Computed values

Mo₂S₃Se(0001) (space group P6₃/mmc), slab: large by the study of adsorption in HSE06 (starting from r2SCAN+rVV10's structures) → HSE06 adsorption energy of CO 0.02 eV
Ba₂CaWO₆ (barium calcium tungstate) (space group I4/m) by hybrid DFT (HSE06) → calculated minimum direct band gap 4.37 eV; vs measured: optical gap = 3.6 eV (at room temperature, from the onset of optical absorption)
NbSSe (space group R3m) by rev-vdW-DF2 → formation enthalpy -1.00 eV per atom
FeTi2O5 (space group C2/c) by DFT (r2SCAN) → modulus of rigidity (G) 77 GPa, Young's modulus of elasticity 202 GPa
CaNbO4 (space group P21/c), (10-2) surface by DFT (r2SCAN) → ionization energy 6.37 eV
tantalum osmium silicide (Ta₁₁OsSi₂₄) (space group C2), (20-1) slab by DFT (r2SCAN) → γ_surf 2.12 J/m^2
SeSi₂ (space group Pmmn) by r2SCAN+D4 → modulus of rigidity (G) 31 GPa, Young's modulus of elasticity 73 GPa
Y-Ni-Cu-Bi compound Y₈Ni₈CuBi₇ (space group F-43m) by DFT (r2SCAN) → modulus of rigidity (G) 44 GPa, Young's modulus of elasticity 113 GPa
La₃O₇Sb (space group Cmcm) by DFT (r2SCAN) → crystal density 6.53 g/cm³, ΔE vs. competing phases -77 meV atom⁻¹, cohesive energy 6.27 eV per atom
Cu₂MgSe₃SiTe (space group Cm) by the study of doping limits (r2SCAN, against HSE06's band edges) → n-type Fermi-level pinning position below the conduction band edge 1.212 eV, p-type doping limit above the VBM -0.15 eV
hexagonal close-packed zirconium(10-12) by DFT (r2SCAN) → vacuum work function 3.42 eV; vs measured: Zr (α, P63/mmc): work function = 4.05 eV
AsCuGeS(11-1) (space group Cc) by DFT (r2SCAN) → γ_surf 0.46 J/m^2